Calculated properties

[HSE06@PBE] Hf5S6Se4 (space group Cm), (001)-plane biaxial strain: -2%: theoretical E_gap = 1.03 eV [measured: unstrained HfS1.2Se0.8 (alloy, CdI2-type layered hexagonal, P-3m1): band gap = 1.66 eV (300 K, optical absorption)]
[rSCAN] rhombohedral BTO: theoretical E_gap = 2.76 eV [measured: BaTiO3 (perovskite, P4mm): band gap = 3.3 eV (approximate)]